Compound & Space group & Case & Method & Remark & Result & measured \\
\hline
platinum tantalum sulfide (PtTa$_2$S$_6$) & No. 12 & Br$_\text{S}$ (site 2 of 3), substituted fraction x = 1/18 & r²SCAN & doubtful: it includes the strain energy of another functional's geometry & substitution energy E$_{sub}$ 0.5 eV & - \\
tin zirconium bromide (SnZrBr$_6$) & No. 12 & - & r2SCAN+D3(BJ) & doubtful & effective mass of electrons 1.17 m0 & - \\
Ta-Mo compound Ta$_4$Mo$_3$ & No. 166 & - & WC & - & DOS within ~0.2 eV of E$_F$ 0.737 states/eV per atom & - \\
SrPdAg4 & F-43m & neutral Ag vacancy, 24-atom cell, from the pure elements & PET-OMAD-S (machine-learned potential) & - & defect formation enthalpy ΔH$_f$ 0.7 eV & - \\
RbKNaSb & F-43m & (110) surface, 14.4 Å film & GGA-PBEsol & - & VBM depth below vacuum 2.2 eV & - \\
magnesium tin oxide (Mg$_3$Sn$_5$O$_8$) & No. 99 & - & rVV10 & - & directional harmonic mean hole mass ⟨1/m$_h$*⟩⁻¹ 1.529 m0 & - \\
Ba$_2$TiS$_3$Se & No. 71 & - & r²SCAN & doubtful: the gap is so narrow that the bands may be crossed or inverted & calculated smallest valence-to-conduction band gap at the same k-point 0.275 eV & - \\
Sn2Ge3STe4 & Cm & - & PBEsol0 & - & calculated energy band gap 1.3 eV & - \\
SnGeIn4Se8 & R3m & neutral In vacancy (4-fold site), 28-atom cell & HSE06 & - & DOS within ~0.4 eV of E$_F$ 0.077 states/eV per atom & - \\
Ba6Mg6In4GaGe & P-62m & - & PET-MAD-S 1.6 (machine-learned potential) & - & G$_{VRH}$ 13.57 GPa; E$_{VRH}$ 35.00 GPa; elastic stiffness constant C$_{11}$ 39.45 GPa; elastic stiffness constant C$_{12}$ 15.13 GPa; elastic stiffness constant C$_{13}$ 26.05 GPa; elastic stiffness constant C$_{33}$ 42.01 GPa & - \\
Pd-Au-Ag-Sn compound Pd$_3$Au$_2$AgSn$_6$ & No. 12 & (100) surface, 13.2 Å slab & r²SCAN & - & mean nearest-neighbour (NN) spacing 2.735 angstrom; extent of the slab's atomic coordinates along the surface normal 12.38 angstrom; minimum distance between any two atoms 2.610 angstrom & - \\
Au-Cu-In compound AuCuIn$_4$ & No. 123 & (101) surface, 3.7 Å slab & GGA-PBEsol & - & DOS within ~0.2 eV of E$_F$ 0.471 states/eV per atom & - \\
Fe-Co-Ni compound Fe$_2$CoNi$_3$ & No. 65 & V$_\text{Co}^{0}$, 36-atom supercell, elemental reference states & PET-OMat-S (machine-learned potential) & - & defect formation enthalpy ΔH$_f$ 1.6 eV & - \\
BaSrAgCuO$_4$ & No. 47 & - & SevenNet-0 (machine-learned potential) & - & volume 16 Å3/atom & - \\
potassium osmium fluoride (KOsF$_6$) & No. 148 & - & vdW-DF-C09 & - & volume 14 Å3/atom & volume 15.14 Å³/atom (diffraction) \\
iron aluminum silicide (Fe$_8$Al$_2$Si) & No. 12 & - & r²SCAN & - & total magnetic moment per atom 1.6 Bohr magnetons per atom & - \\